Relaxed structures from a DFT study of interstitial Pd in BeO (P63mc)

They can include metastable forms and reference structures, such as a clean host or a free molecule. Learned potentials proposed many of the starting structures, and made any amorphous part.

A periodic cell (Be52O52Pd, charge +1, net moment 1 μB), relaxed in DD-RSH-CAM with forces of up to 0.11 eV/Å left:
105
Lattice="6.7271 6.991 0 -2.6908 9.3213 0 4.0363 2.3303 8.741" pbc="T T T"
Be -0.036 1.577 0.022
Be 3.997 8.518 0
Be 2.687 10.924 0.004
Be 1.539 3.806 0.082
Be 5.188 10.797 0.084
Pd 0 6.715 0.327
O 4.049 3.896 1.643
O 2.671 6.206 1.648
O 5.391 6.228 1.641
O 4.017 8.536 1.649
O 6.714 8.576 1.641
O 0.004 10.887 1.642
O 4.065 13.215 1.642
O 1.375 3.874 1.663
O -1.334 8.574 1.651
O 1.329 8.556 1.654
O 2.694 10.892 1.654
O 5.35 10.866 1.67
Be 2.722 3.099 2.203
Be 4.045 5.446 2.169
O 0.003 6.11 2.168
Be 2.67 7.767 2.18
Be 5.372 7.777 2.179
Be -1.34 10.12 2.182
Be 1.342 10.113 2.177
Be 4.005 10.082 2.208
Be 6.727 10.11 2.197
Be 2.703 12.448 2.178
Be 4.054 14.774 2.177
Be 1.383 5.395 2.317
Be -0.005 7.811 2.346
Be 5.343 12.398 2.317
O 2.702 3.103 3.835
O 4.049 5.444 3.815
O 2.681 7.77 3.841
O 5.383 7.78 3.829
O 8.073 7.788 3.824
O 1.339 10.116 3.813
O 4.025 10.088 3.842
O 6.737 10.115 3.819
O 2.685 12.451 3.815
O 4.049 14.767 3.827
O 1.407 5.401 3.932
O -0.007 7.825 3.925
O 5.316 12.407 3.927
Be 4.036 3.887 4.341
Be 5.396 6.212 4.317
Be 6.743 8.568 4.333
Be 2.671 10.901 4.333
Be 1.364 3.87 4.399
Be 2.709 6.209 4.361
Be 4.029 8.544 4.351
Be 1.341 8.586 4.368
Be 0.002 10.883 4.365
Be 5.384 10.873 4.374
Be 4.016 13.214 4.392
Be 6.726 13.201 4.36
Be 5.368 15.567 4.393
O 2.651 10.922 5.945
O 4.024 3.902 6.003
O 2.703 6.215 5.995
O 5.385 6.203 5.967
O 4.038 8.534 6.049
O 1.331 8.588 6
O 6.756 8.565 5.979
O 9.416 8.564 6.018
O 5.426 10.892 5.973
O 8.077 10.871 6.036
O 4.028 13.223 6.034
O 6.741 13.23 6.022
O 5.371 15.559 6.035
Be 4.039 5.42 6.429
Be 2.607 7.779 6.423
Be 5.472 7.769 6.406
Be 4.032 10.217 6.448
Be 1.348 10.14 6.529
Be 6.728 10.109 6.537
Be 8.059 12.423 6.536
Be 2.68 12.462 6.537
Be 5.396 12.455 6.533
Be 4.052 14.762 6.545
Be 6.722 14.781 6.544
Be 2.684 3.117 6.553
Be 8.091 7.787 6.552
O 4.02 10.625 7.934
Be 4.037 7.174 7.998
O 2.56 7.602 8.087
O 5.518 7.592 8.074
O 6.794 5.419 8.205
O 4.029 5.6 8.198
O 8.097 7.795 8.207
O 6.691 10.089 8.192
O 9.414 10.134 8.21
O 8.019 12.382 8.208
O 5.432 12.532 8.197
O 2.626 12.575 8.199
O 6.747 14.801 8.203
O 8.1 17.128 8.187
Be 6.749 8.546 8.736
Be 9.432 8.567 8.737
Be 2.665 11.033 8.677
Be 5.397 11.01 8.671
Be 4.06 13.223 8.734
Be 5.425 15.559 8.739
Be 8.065 15.571 8.734

A periodic cell (Be52O52Pd), relaxed in DD-RSH-CAM with forces of up to 0.13 eV/Å left:
105
Lattice="6.7271 6.991 0 -2.6908 9.3213 0 4.0363 2.3303 8.741" pbc="T T T"
Be -0.002 6.221 0.004
Be 5.364 6.186 0.003
Be 2.742 6.309 0.013
Be -1.347 8.536 0.003
Be -0.031 10.879 0.006
Be 1.427 13.216 0.02
Be 4.045 13.217 0.005
Be -0.097 1.387 0.127
Be 1.678 4.095 0.075
Be 5.173 10.904 0.128
O -0.451 2.868 0.184
O 1.374 3.916 1.613
O -0.022 6.217 1.647
O 1.328 8.551 1.64
O 4.035 8.574 1.649
O -0.035 10.863 1.648
O 2.632 10.876 1.648
O 4.01 13.231 1.65
O 4.029 3.895 1.689
O 2.699 6.237 1.685
O 5.343 6.193 1.682
O -1.341 8.517 1.651
Be 6.634 10.063 1.727
O 6.728 8.375 1.77
O 5.218 10.983 1.779
Be 2.651 3.078 2.172
Be 1.3 5.443 2.169
Be 4.018 5.436 2.163
Be -0.007 7.762 2.179
Be 2.684 7.814 2.159
Be 5.353 7.757 2.225
Be -1.352 10.05 2.234
Be 1.31 10.102 2.18
Be 3.979 10.12 2.24
Be 2.694 12.418 2.166
Be 5.337 12.469 2.236
Be 4.031 14.759 2.175
O 2.631 3.066 3.784
O 1.274 5.435 3.781
O 0 7.768 3.835
O 2.658 7.816 3.795
O 5.343 7.789 3.834
O 1.32 10.106 3.839
O 2.696 12.396 3.801
O 4.046 14.753 3.807
O 8.064 7.742 3.868
O 3.995 10.089 3.872
O 6.69 10.107 3.893
O 5.348 12.457 3.869
O 3.99 5.421 3.979
Be 4.01 3.687 4.242
Be 2.498 6.319 4.239
Be 1.268 3.863 4.333
Be 5.485 6.285 4.332
Be 1.321 8.571 4.374
Be 4.02 8.554 4.382
Be 6.718 8.595 4.355
Be -0.037 10.845 4.375
Be 2.679 10.854 4.389
Be 5.377 10.867 4.361
Be 4.016 13.211 4.374
Be 6.673 13.212 4.376
Be 5.393 15.53 4.38
Be 3.678 5.249 5.558
O 3.939 3.726 5.844
O 2.497 6.242 5.842
O 5.666 6.384 5.871
O 4.036 8.538 6.027
O 9.399 8.516 6.018
O 1.357 8.552 6.024
O 6.764 8.607 6.033
O 2.674 10.878 6.032
O 5.353 10.888 6.038
O 8.059 10.896 6.012
O 3.992 13.224 6.019
O 6.666 13.214 6.02
O 5.445 15.534 6.025
Be 5.443 7.842 6.531
Be 9.359 10.047 6.543
Be 6.72 10.134 6.545
Be 7.985 12.434 6.54
Be 4.113 14.781 6.536
Be 2.695 7.751 6.556
Be 8.073 7.768 6.553
Be 1.337 10.096 6.561
Be 4.022 10.106 6.558
Be 2.646 12.445 6.556
Be 5.332 12.432 6.552
Be 6.747 14.764 6.56
Pd 4.478 5.693 7.318
O 6.867 5.462 8.245
O 2.677 7.762 8.217
O 8.077 7.766 8.225
O 5.473 7.902 8.243
O 9.367 10.022 8.191
O 4.022 10.099 8.205
O 6.733 10.15 8.214
O 2.648 12.421 8.215
O 5.33 12.434 8.202
O 7.968 12.456 8.183
O 6.756 14.767 8.218
O 8.066 17.088 8.216
Be 5.362 10.888 8.732
Be 8.075 10.913 8.735
Be 6.661 13.208 8.735

A periodic cell (Be52O52Pd, charge -1, net moment 1 μB), relaxed in DD-RSH-CAM:
105
Lattice="6.7271 6.991 0 -2.6908 9.3213 0 4.0363 2.3303 8.741" pbc="T T T"
Be 2.671 6.246 0.034
Be 5.381 6.214 0.003
Be 0.01 10.817 0.043
Be 5.358 10.861 0.007
Be 1.363 13.17 0.03
Be -0.058 6.245 0.063
O 1.341 3.886 1.649
O 2.654 6.242 1.624
O 5.371 6.209 1.593
O 1.325 8.535 1.631
O 6.755 8.549 1.578
O -1.331 8.555 1.566
O 3.975 8.558 1.559
O 0.006 10.844 1.649
O 2.668 10.856 1.627
O 5.363 10.855 1.649
O 4.005 13.137 1.561
O 1.346 13.167 1.619
O -0.053 6.22 1.68
Be 5.353 7.821 2.093
Be -1.348 10.084 2.12
Be 4.065 14.7 2.089
Be 2.682 3.09 2.186
Be 1.319 5.441 2.195
Be 3.971 5.403 2.153
Be -0.02 7.768 2.188
Be 2.676 7.772 2.165
Be 1.339 10.079 2.183
Be 4.013 10.084 2.184
Be 6.724 10.092 2.17
Be 2.676 12.41 2.162
Be 5.342 12.409 2.203
O 3.62 5.204 3.649
O 5.32 8.244 3.562
O 4.429 14.454 3.552
O 2.649 3.021 3.833
O 1.251 5.446 3.838
O 0.053 7.781 3.839
O 2.676 7.777 3.81
O 8.095 7.757 3.75
O 1.335 10.089 3.832
O 6.768 10.118 3.829
O 3.958 10.156 3.834
O 5.381 12.324 3.846
O 2.662 12.418 3.807
Be 6.687 8.526 4.177
Be 5.344 15.494 4.189
Be 1.341 3.884 4.343
Be 3.99 3.87 4.331
Be 2.647 6.194 4.331
Pd 5.32 6.167 4.28
Be 4.024 8.566 4.318
Be -0.021 10.842 4.333
Be 5.371 10.827 4.345
Be 4.038 13.18 4.319
Be 6.678 13.19 4.345
Be 1.353 8.539 4.35
Be 2.66 10.894 4.35
Be 6.588 6.91 5.65
O 4.026 3.89 6.021
O 2.678 6.213 6.019
O 1.323 8.538 6.017
O 9.413 8.536 6.023
O 4.006 8.559 6.048
O 5.377 10.834 6.019
O 2.668 10.877 6.015
O 8.06 10.864 6.016
O 4.039 13.168 6.047
O 6.697 13.203 6.016
O 6.72 8.465 6.086
O 5.312 15.561 6.088
Be 2.692 3.12 6.54
Be 2.669 7.757 6.545
Be 1.344 10.091 6.542
Be 4.008 10.104 6.546
Be 6.721 10.1 6.545
Be 2.67 12.421 6.537
Be 5.378 12.388 6.545
Be 8.065 12.429 6.535
Be 6.725 14.737 6.545
Be 4.045 5.454 6.562
O 5.484 6.278 6.602
Be 8.16 7.814 6.66
Be 5.231 7.854 6.775
Be 4.034 14.586 6.766
O 3.985 5.42 8.242
O 2.682 7.757 8.195
O 8.062 7.76 8.236
O 4.015 10.104 8.193
O 6.714 10.096 8.173
O 9.401 10.089 8.177
O 2.686 12.427 8.18
O 5.382 12.393 8.198
O 8.052 12.429 8.177
O 6.718 14.736 8.172
O 8.06 17.076 8.177
O 6.781 5.353 8.332
O 5.331 7.86 8.342
Be 4.026 3.882 8.716
Be 5.363 6.209 8.723
Be 2.679 10.879 8.703
Be 5.367 10.859 8.734
Be 8.05 10.88 8.701
Be 6.716 13.184 8.731
Be 8.058 15.505 8.705

A periodic cell (Be52O52Pd, charge -2), relaxed in DD-RSH-CAM with forces of up to 0.11 eV/Å left:
105
Lattice="6.7271 6.991 0 -2.6908 9.3213 0 4.0363 2.3303 8.741" pbc="T T T"
Be -0.028 1.548 0.049
Be 1.345 3.886 0.026
Be -0.014 6.149 0.049
Be 2.735 6.166 0.036
Be 4.015 8.537 0.048
Be -1.307 8.562 0.049
Be 5.415 10.846 0.036
Be 5.401 6.213 0.053
Be -0.161 10.983 0.135
Be 2.886 11.021 0.118
Be 1.348 13.208 0.084
Be 4.097 13.271 0.097
Be 1.336 8.245 0.212
Be 1.352 10.035 1.479
O 1.345 3.858 1.671
O 4.032 3.881 1.717
O 0.004 6.169 1.711
O 2.746 6.188 1.668
O 5.403 6.209 1.702
O -1.316 8.55 1.707
O 4.034 8.529 1.709
O 6.715 8.54 1.702
O -0.059 10.909 1.736
O 2.781 10.898 1.718
O 5.395 10.853 1.702
O 4.075 13.226 1.739
O 1.361 8.385 1.796
Be 1.411 5.396 2.151
Be 4.067 5.42 2.239
Be 5.386 7.762 2.238
Be 6.741 10.09 2.228
Be 2.678 12.41 2.227
Be 5.382 12.403 2.236
Be 4.065 14.778 2.242
Be 2.693 3.096 2.265
Be -0.001 7.74 2.282
Be 2.716 7.725 2.284
Be -1.337 10.106 2.253
Be 4.04 10.074 2.256
O 1.504 5.38 3.705
O 2.629 12.382 3.818
O 2.696 3.091 3.892
O 4.088 5.417 3.878
O -0.001 7.732 3.894
O 2.718 7.729 3.913
O 5.391 7.767 3.883
O 8.07 7.797 3.856
O 4.033 10.058 3.884
O 6.738 10.102 3.869
O 5.346 12.401 3.876
O 4.049 14.779 3.859
O 1.338 10.05 4.051
Be 6.904 13.129 4.223
Be 3.909 13.206 4.311
Be 1.364 3.879 4.432
Be 4.028 3.855 4.418
Be 2.745 6.18 4.401
Be 5.411 6.209 4.449
Be 1.332 8.538 4.448
Be 4.036 8.518 4.44
Be 6.736 8.549 4.418
Be 0.043 10.845 4.425
Be 2.644 10.819 4.41
Be 5.37 10.816 4.399
Be 5.396 15.585 4.424
O 7.04 12.668 5.615
Be 5.512 12.648 5.839
O 3.783 13.135 5.837
O 2.753 6.171 6.05
O 5.351 10.818 6.018
O 5.369 15.849 5.973
O 4.004 3.866 6.065
O 5.384 6.225 6.057
O 1.323 8.489 6.125
O 4.018 8.512 6.076
O 6.686 8.588 6.06
O 9.458 8.563 6.11
O 8.146 10.726 6.096
O 2.691 10.831 6.095
Be 8.166 12.307 6.523
Be 2.726 3.068 6.628
Be 4.093 5.423 6.582
Be 2.672 7.717 6.607
Be 5.386 7.737 6.591
Be 8.06 7.898 6.593
Be 1.359 10.076 6.598
Be 4.033 10.07 6.601
Be 6.714 10.1 6.591
Be 2.651 12.396 6.56
Be 4.276 14.619 6.604
O 5.628 13.875 6.688
Be 6.604 14.984 6.723
Pd 5.411 12.302 7.971
O 8.146 12.424 8.227
O 4.051 5.426 8.251
O 6.693 5.5 8.291
O 2.699 7.729 8.272
O 5.384 7.756 8.261
O 8.098 7.77 8.261
O 4 9.977 8.271
O 6.76 10.001 8.26
O 9.414 10.092 8.286
O 2.625 12.441 8.251
O 8.109 17.117 8.278
O 6.819 14.913 8.391

A periodic cell (Be52O52Pd, charge -3, net moment 1 μB), relaxed in DD-RSH-CAM with forces of up to 0.14 eV/Å left:
105
Lattice="6.7271 6.991 0 -2.6908 9.3213 0 4.0363 2.3303 8.741" pbc="T T T"
Be -0.068 1.542 0.048
Be 1.352 3.896 0.034
Be -0.003 6.175 0.041
Be 5.392 6.187 0.044
Be -1.311 8.566 0.041
Be 1.364 13.137 0.027
Be 4.075 13.228 0.041
Be 2.755 6.112 0.053
Be 4 8.529 0.058
Be 2.92 10.93 0.086
Be 5.466 10.867 0.06
Be 1.398 8.248 0.203
Be -0.232 10.995 0.178
Be 1.326 10.035 1.476
O 1.345 3.869 1.683
O 4.046 3.855 1.694
O 0.009 6.181 1.704
O 2.746 6.156 1.697
O 5.398 6.197 1.701
O -1.325 8.548 1.696
O 4.035 8.517 1.719
O 6.693 8.536 1.702
O 2.787 10.881 1.702
O 5.412 10.868 1.719
O 4.07 13.208 1.708
O 1.376 8.369 1.797
O -0.105 10.925 1.782
Be 1.396 5.395 2.178
Be 4.073 5.391 2.241
Be 5.379 7.752 2.243
Be 4.036 10.07 2.242
Be 6.745 10.086 2.227
Be 2.689 12.389 2.214
Be 5.393 12.421 2.246
Be 4.062 14.759 2.231
Be 2.698 3.1 2.268
Be 2.72 7.71 2.292
Be 0.003 7.755 2.26
Be -1.361 10.105 2.266
O 1.459 5.37 3.748
O 6.747 10.091 3.849
O 2.644 12.365 3.796
O 4.055 14.783 3.843
O 2.704 3.097 3.891
O 4.087 5.407 3.886
O 2.726 7.723 3.918
O 0.003 7.776 3.857
O 5.391 7.769 3.884
O 8.055 7.799 3.865
O 4.028 10.063 3.858
O 5.404 12.426 3.892
O 1.336 10.069 4.037
Be 6.895 13.218 4.248
Be 5.367 10.837 4.338
Be 1.377 3.859 4.402
Be 4.05 3.855 4.448
Be 2.746 6.18 4.435
Be 4.045 8.529 4.434
Be 6.735 8.555 4.438
Be 0.034 10.847 4.423
Be 2.642 10.838 4.399
Be 3.92 13.217 4.39
Be 5.392 15.582 4.42
Be 5.418 6.205 4.457
Be 1.348 8.562 4.452
O 7.264 13.136 5.714
O 3.437 13.316 5.806
O 5.369 10.832 5.91
O 5.427 15.781 5.959
O 3.87 3.875 6.091
O 2.839 6.207 6.076
O 5.385 6.29 6.06
O 1.382 8.527 6.095
O 4.046 8.561 6.066
O 6.713 8.599 6.074
O 9.427 8.574 6.102
O 8.083 10.82 6.052
O 2.679 10.862 6.088
Be 5.96 12.418 6.1
Be 4.117 5.436 6.594
Be 2.707 7.754 6.595
Be 5.403 7.776 6.597
Be 8.076 7.83 6.588
Be 1.343 10.065 6.585
Be 4.035 10.118 6.577
Be 9.368 10.072 6.622
Be 6.701 10.166 6.641
Be 2.537 12.421 6.575
Be 8.23 12.372 6.592
O 5.401 13.723 6.566
Be 4.128 14.537 6.563
Be 6.596 14.689 6.571
Pd 5.343 12.325 8.046
O 4.017 10.002 8.249
O 4.078 5.428 8.27
O 6.67 5.496 8.294
O 2.722 7.743 8.267
O 8.112 7.714 8.261
O 5.386 7.762 8.271
O 6.791 9.922 8.297
O 9.376 10.072 8.283
O 2.559 12.436 8.26
O 8.254 12.417 8.276
O 6.823 14.799 8.294
O 8.098 17.096 8.268

A periodic cell (Be52O52Pd, charge -4), relaxed in DD-RSH-CAM with forces of up to 0.13 eV/Å left:
105
Lattice="6.7271 6.991 0 -2.6908 9.3213 0 4.0363 2.3303 8.741" pbc="T T T"
Be -0.059 1.542 0.043
Be 1.352 3.882 0.038
Be 2.757 6.089 0.044
Be 0.012 6.172 0.032
Be 5.389 6.18 0.034
Be -1.307 8.56 0.028
Be 1.37 13.124 0.014
Be 4.089 13.225 0.035
Be 4.009 8.513 0.09
Be 5.489 10.876 0.055
Be 2.951 10.952 0.124
Be 1.415 8.25 0.196
Be -0.181 10.951 0.161
Be 1.311 10.047 1.459
O 4.048 3.848 1.694
O 1.347 3.864 1.688
O 2.748 6.142 1.704
O 0.018 6.182 1.703
O 5.401 6.19 1.697
O -1.324 8.547 1.685
O 4.039 8.508 1.731
O 6.692 8.532 1.699
O 2.785 10.883 1.716
O 5.421 10.87 1.732
O 4.076 13.208 1.712
O 1.377 8.38 1.782
O -0.105 10.922 1.778
Be 1.402 5.388 2.188
Be 4.073 5.385 2.247
Be 5.382 7.742 2.249
Be 0.01 7.759 2.24
Be 4.038 10.066 2.243
Be 6.748 10.081 2.236
Be 2.689 12.39 2.216
Be 5.402 12.421 2.248
Be 4.067 14.757 2.23
Be 2.696 3.095 2.267
Be 2.715 7.705 2.29
Be -1.361 10.108 2.259
O 1.452 5.367 3.754
O 0.018 7.783 3.821
O 8.058 7.801 3.845
O 4.016 10.054 3.843
O 6.742 10.081 3.846
O 2.642 12.364 3.792
O 4.066 14.775 3.843
O 2.699 3.098 3.889
O 4.096 5.4 3.88
O 2.72 7.733 3.9
O 5.388 7.751 3.878
O 5.409 12.429 3.893
O 1.33 10.074 4.034
Be 6.924 13.241 4.242
Be 5.359 10.816 4.326
Be 1.366 3.861 4.422
Be 4.047 8.518 4.435
Be 2.637 10.834 4.397
Be 0.03 10.85 4.431
Be 3.921 13.207 4.386
Be 5.422 15.59 4.406
Be 4.039 3.86 4.45
Be 2.746 6.192 4.479
Be 5.427 6.193 4.462
Be 6.736 8.542 4.468
Be 1.357 8.568 4.455
O 7.275 13.23 5.699
O 3.448 13.253 5.805
O 5.292 10.808 5.86
O 5.56 15.809 5.912
O 2.92 6.285 6.034
O 6.722 8.508 6.046
O 8.071 10.813 6.039
Be 5.92 12.473 6.043
O 3.869 3.88 6.09
O 5.435 6.239 6.072
O 1.415 8.547 6.092
O 4.067 8.56 6.059
O 9.441 8.602 6.104
O 2.665 10.852 6.084
Be 6.602 14.693 6.519
Be 4.082 5.451 6.578
Be 2.729 7.738 6.572
Be 5.441 7.763 6.574
Be 8.076 7.837 6.556
Be 1.34 10.066 6.576
Be 4.032 10.101 6.553
Be 9.348 10.098 6.616
Be 2.519 12.399 6.572
O 5.37 13.769 6.57
Be 4.048 14.486 6.586
Be 6.621 10.545 6.791
Be 7.75 12.236 6.788
Pd 5.453 12.32 8.018
O 4.028 10.005 8.249
O 4.083 5.424 8.27
O 6.664 5.478 8.303
O 2.735 7.749 8.273
O 5.39 7.742 8.269
O 8.117 7.697 8.258
O 6.8 9.893 8.344
O 9.38 10.072 8.288
O 2.566 12.427 8.255
O 8.276 12.425 8.349
O 6.838 14.797 8.304
O 8.099 17.092 8.267

A periodic cell (Be52O52Pd), relaxed in HSE06 with forces of up to 0.20 eV/Å left:
105
Lattice="6.7271 6.991 0 -2.6908 9.3213 0 4.0363 2.3303 8.741" pbc="T T T"
Be -0.002 6.221 0.002
Be 5.365 6.191 0.007
Be 2.744 6.304 0.014
Be -1.348 8.537 0.003
Be -0.032 10.879 0.007
Be 1.423 13.22 0.024
Be 4.045 13.218 0.005
Be -0.087 1.396 0.134
Be 1.66 4.083 0.083
Be 5.186 10.908 0.136
O -0.422 2.884 0.198
O 1.379 3.921 1.628
O -0.023 6.216 1.646
O 1.327 8.552 1.637
O 4.034 8.574 1.646
O -0.035 10.86 1.65
O 2.631 10.874 1.645
O 4.009 13.233 1.647
O 4.032 3.893 1.69
O 2.697 6.24 1.685
O 5.342 6.193 1.683
O -1.338 8.514 1.65
O 6.729 8.368 1.776
Be 6.639 10.066 1.796
O 5.211 10.987 1.785
Be 2.654 3.078 2.169
Be 1.303 5.447 2.169
Be 4.016 5.435 2.178
Be -0.004 7.759 2.181
Be 2.683 7.817 2.158
Be 5.349 7.756 2.221
Be -1.348 10.045 2.234
Be 1.31 10.101 2.182
Be 3.975 10.119 2.239
Be 2.698 12.416 2.165
Be 5.337 12.475 2.238
Be 4.032 14.76 2.173
O 2.631 3.063 3.783
O 1.273 5.434 3.782
O -0.002 7.769 3.836
O 2.659 7.818 3.794
O 5.341 7.787 3.831
O 1.318 10.107 3.839
O 6.693 10.104 3.848
O 2.699 12.395 3.8
O 4.044 14.753 3.804
O 8.064 7.74 3.867
O 3.996 10.089 3.872
O 5.347 12.458 3.87
O 3.991 5.421 3.964
Be 4.011 3.685 4.235
Be 2.498 6.321 4.233
Be 1.273 3.863 4.325
Be 5.48 6.283 4.332
Be 6.717 8.588 4.348
Be 5.377 10.868 4.35
Be 1.32 8.572 4.376
Be 4.019 8.553 4.381
Be -0.038 10.845 4.38
Be 2.678 10.853 4.389
Be 4.015 13.214 4.374
Be 6.674 13.213 4.377
Be 5.388 15.529 4.385
Be 3.669 5.243 5.554
O 3.942 3.722 5.841
O 2.494 6.246 5.838
O 5.658 6.381 5.873
O 4.034 8.538 6.026
O 9.399 8.514 6.021
O 1.356 8.552 6.023
O 6.761 8.612 6.026
O 2.676 10.878 6.03
O 5.354 10.886 6.027
O 8.057 10.895 6.004
O 3.993 13.222 6.019
O 6.665 13.214 6.019
O 5.444 15.533 6.027
Be 5.437 7.842 6.535
Be 9.358 10.047 6.543
Be 6.717 10.135 6.546
Be 7.985 12.435 6.541
Be 4.108 14.777 6.543
Be 2.697 7.748 6.557
Be 8.068 7.767 6.551
Be 1.338 10.096 6.561
Be 4.021 10.104 6.557
Be 2.645 12.448 6.556
Be 5.334 12.43 6.552
Be 6.748 14.763 6.563
Pd 4.475 5.695 7.313
O 6.862 5.458 8.246
O 2.678 7.762 8.217
O 8.077 7.767 8.222
O 5.469 7.898 8.243
O 9.372 10.03 8.189
O 4.022 10.101 8.204
O 6.735 10.149 8.212
O 2.649 12.423 8.215
O 5.331 12.434 8.201
O 7.978 12.456 8.181
O 6.754 14.768 8.219
O 8.064 17.089 8.214
Be 5.364 10.888 8.729
Be 8.081 10.915 8.734
Be 6.665 13.207 8.734

A periodic cell (Be52O52Pd), relaxed in HSE06:
105
Lattice="6.7271 6.991 0 -2.6908 9.3213 0 4.0363 2.3303 8.741" pbc="T T T"
Be -0.029 1.562 0.011
Be 2.652 6.187 0.006
Be 5.37 6.2 0.007
Pd -0.057 6.69 0.841
O 1.383 3.814 1.624
O 4.031 3.88 1.641
O 5.304 10.805 1.631
O 0.001 10.88 1.647
O 2.678 6.178 1.668
O 5.379 6.206 1.654
O 4.011 8.503 1.656
O 6.684 8.58 1.659
O -1.418 8.689 1.674
O 1.397 8.671 1.678
O 2.699 10.903 1.656
O 4.025 13.194 1.663
Be 2.704 3.082 2.179
Be 4.043 5.424 2.179
Be 2.665 7.744 2.189
Be 5.368 7.76 2.182
Be 3.997 10.047 2.18
Be 6.703 10.134 2.178
Be -1.391 10.19 2.195
Be 1.37 10.176 2.194
Be 2.675 12.445 2.185
Be 4.042 14.757 2.194
Be 1.441 5.274 2.334
Be -0.011 8.15 2.277
Be 5.247 12.273 2.339
O -0.017 5.698 2.448
O 2.691 3.066 3.837
O 4.07 5.413 3.823
O -0.014 7.827 3.829
O 8.062 7.781 3.839
O 1.333 10.101 3.837
O 6.714 10.108 3.831
O 2.642 12.419 3.834
O 4.042 14.741 3.837
O 2.681 7.737 3.859
O 5.371 7.757 3.852
O 3.999 10.038 3.858
O 1.512 5.33 3.977
O 5.175 12.334 3.982
Be 6.712 13.117 4.039
Be 5.393 6.175 4.336
Be 4.016 8.508 4.343
Be 6.733 8.559 4.342
Be 1.364 3.83 4.422
Be 4.011 3.862 4.367
Be 2.743 6.164 4.396
Be 1.33 8.547 4.361
Be 5.348 10.832 4.405
Be -0.006 10.864 4.379
Be 2.663 10.875 4.357
Be 3.961 13.189 4.425
Be 5.361 15.535 4.384
O 4.007 3.866 6.021
O 2.698 6.162 6.012
O 5.385 6.15 5.97
O 1.305 8.549 5.984
O 6.759 8.529 5.979
O 9.416 8.528 6.03
O 5.398 10.848 6.019
O 2.657 10.888 5.988
O 6.725 13.192 6.013
O 5.363 15.522 6.023
O 4.025 8.512 6.121
O 8.06 10.817 6.054
O 4.001 13.194 6.058
Be 2.522 7.662 6.439
Be 5.531 7.655 6.421
Be 4.02 10.214 6.485
Be 5.4 12.439 6.527
Be 8.03 12.388 6.526
Be 6.7 14.717 6.53
Be 2.677 3.085 6.578
Be 4.027 5.402 6.553
Be 8.091 7.748 6.562
Be 1.332 10.094 6.553
Be 6.72 10.069 6.566
Be 2.659 12.439 6.568
Be 4.039 14.724 6.561
Be 4.035 8.266 7.735
O 2.592 7.646 8.039
O 5.463 7.638 8.025
O 4.014 10.325 8.049
O 4.024 5.427 8.2
O 6.739 5.415 8.196
O 8.066 7.763 8.21
O 6.695 10.066 8.211
O 9.405 10.081 8.223
O 8.043 12.382 8.2
O 2.651 12.47 8.209
O 5.394 12.46 8.2
O 6.729 14.764 8.195
O 8.073 17.084 8.203
Be 5.395 6.159 8.728
Be 8.045 10.843 8.74
Be 2.65 10.936 8.727
Be 5.391 10.924 8.719
Be 9.376 13.148 8.724
Be 4.036 13.204 8.732
Be 6.728 13.215 8.729
Be 5.386 15.525 8.732
Be 8.084 15.525 8.74

A periodic cell (Be52O52Pd), relaxed in DD-RSH-CAM with forces of up to 0.17 eV/Å left:
105
Lattice="6.7271 6.991 0 -2.6908 9.3213 0 4.0363 2.3303 8.741" pbc="T T T"
Be -0.004 6.22 0.003
Be 2.739 6.305 0.008
Be -0.032 10.877 0.003
Be 1.423 13.216 0.014
Be 4.045 13.22 0.002
Be -0.096 1.39 0.145
Be 1.672 4.083 0.079
O -0.469 2.858 0.247
Be 5.17 10.902 0.154
O 1.385 3.92 1.622
O -0.021 6.217 1.647
O -1.337 8.513 1.648
O 1.328 8.551 1.638
O 4.031 8.572 1.649
O -0.032 10.86 1.646
O 2.63 10.875 1.645
O 4.007 13.237 1.647
O 4.03 3.893 1.684
O 2.697 6.236 1.681
O 5.341 6.193 1.68
O 6.732 8.351 1.783
Be 6.634 10.062 1.8
O 5.198 10.997 1.795
Be 2.656 3.077 2.171
Be 1.302 5.444 2.169
Be 4.018 5.434 2.166
Be -0.006 7.759 2.175
Be 2.683 7.811 2.157
Be 5.351 7.752 2.223
Be -1.345 10.042 2.232
Be 1.312 10.102 2.176
Be 3.972 10.121 2.242
Be 2.694 12.419 2.163
Be 5.331 12.477 2.239
Be 4.031 14.761 2.169
O 2.637 3.065 3.786
O 1.278 5.436 3.785
O 0 7.768 3.834
O 2.657 7.812 3.795
O 5.343 7.787 3.835
O 1.32 10.106 3.836
O 2.695 12.397 3.8
O 4.048 14.755 3.805
O 8.07 7.74 3.866
O 3.992 10.087 3.875
O 6.693 10.104 3.853
O 5.35 12.463 3.872
O 4 5.424 3.962
Be 4.009 3.692 4.245
Be 2.506 6.312 4.244
Be 1.275 3.864 4.325
Be 5.488 6.285 4.316
Be 6.72 8.588 4.341
Be 5.374 10.87 4.35
Be 1.321 8.571 4.372
Be 4.016 8.552 4.38
Be -0.034 10.845 4.375
Be 2.677 10.855 4.388
Be 4.016 13.21 4.374
Be 6.677 13.214 4.376
Be 5.394 15.53 4.379
Be 3.769 5.291 5.558
O 3.958 3.751 5.844
O 2.53 6.238 5.842
O 5.601 6.348 5.871
O 4.031 8.536 6.026
O 9.403 8.525 6.017
O 1.349 8.551 6.023
O 6.756 8.598 6.02
O 2.674 10.876 6.03
O 5.356 10.885 6.027
O 8.058 10.893 6.002
O 3.992 13.223 6.019
O 6.674 13.214 6.019
O 5.426 15.536 6.023
Be 2.641 3.071 6.537
Be 5.431 7.838 6.527
Be 8.073 7.772 6.549
Be 6.719 10.131 6.543
Be 5.337 12.431 6.549
Be 8.001 12.434 6.534
Be 4.095 14.774 6.536
Be 2.689 7.754 6.558
Be 1.336 10.097 6.562
Be 4.023 10.104 6.555
Be 2.649 12.442 6.557
Be 6.74 14.763 6.56
Pd 4.433 5.712 7.384
O 6.862 5.461 8.236
O 2.673 7.765 8.22
O 8.076 7.767 8.218
O 5.471 7.895 8.236
O 9.371 10.028 8.188
O 4.024 10.099 8.201
O 6.733 10.148 8.209
O 2.649 12.423 8.214
O 5.332 12.434 8.198
O 7.973 12.457 8.18
O 6.753 14.768 8.215
O 8.065 17.091 8.213
Be 9.399 8.521 8.739
Be 2.69 10.869 8.739
Be 5.363 10.888 8.728
Be 8.079 10.915 8.733
Be 6.663 13.206 8.73
